First-principles data

Crystal & Space group & System & Functional & Remark & Result & lab value \\
\hline
monoclinic BaNb$_2$O$_6$ & C2/m, No. 12 & -2.4% axial strain along [001] at fixed cross-section & HISS+SOC & - & calculated smallest direct gap 5.967 eV; energy relative to the unstrained cell 4.428 meV/atom; uniaxial stress, positive in tension -3.990 GPa & unstrained BaNb2O6 (C2221): band gap 3.84 eV (powder, diffuse reflectance) \\
Zr2RuZn & P4/mmm & - & r2SCAN & doubtful & mean Fermi velocity 3.748 10⁵ m/s & - \\
zinc-blende NiN & - & same cell size and shape as MnN & r2SCAN & - & magnetic moment 0.00 μB per atom & - \\
hexagonal Mg$_2$IrAl$_3$ & P6$_3$/mmc, No. 194 & - & PBEsol & - & bulk modulus 105 GPa & - \\
monoclinic SrZrP$_2$O$_8$ & C2/m, No. 12 & - & r2SCAN & - & lowest optical phonon at the zone centre (negative if imaginary) -38.14 cm⁻¹; mean electronic relative permittivity 2.900; long-wavelength refractive index (mean over directions) 1.703 & - \\
monoclinic Sr$_2$Ca$_4$Te$_3$Se$_3$ & C2/m, No. 12 & - & MACE-MPA-0 (machine-learned potential) & - & volume 31.3 Å³ per atom & - \\
orthorhombic AlB$_2$P$_2$As & Imm2, No. 44 & biaxially strained by +1% in the (100) plane & r2SCAN & - & lowest optical phonon at the zone centre (negative if imaginary) 129.5 cm⁻¹ & - \\
rhombohedral Cd$_2$Zn$_3$S$_2$Se$_3$ & R3m, No. 160 & - & PET-OMAD-S (machine-learned potential) & without LO-TO splitting & highest zone-center phonon 321 cm⁻¹ & - \\
B4 MgSe & - & biaxially strained by +2% in the (0001) plane & r2SCAN & - & static dielectric constant 7.0 & - \\
tetragonal NbAl$_3$ & P4/mmm, No. 123 & - & PET-OMat-S (machine-learned potential) & - & formation energy -0.14 eV per atom & NbAl3 (I4/mmm): formation enthalpy -28.4 kcal/mol (298 K) \\
ZnIn3PTe2Se2 & P1 & - & BEEF-vdW & - & hole mass (harmonic mean over directions) 0.183 m_e; energy of mixing from ZnIn3PTe4 and ZnIn3PSe4 in the P1 structure 6.037 meV/atom & - \\
tetragonal Ag$_2$CdSiTe$_4$ & I-42m, No. 121 & - & PBEsol & - & bulk modulus 48 GPa & - \\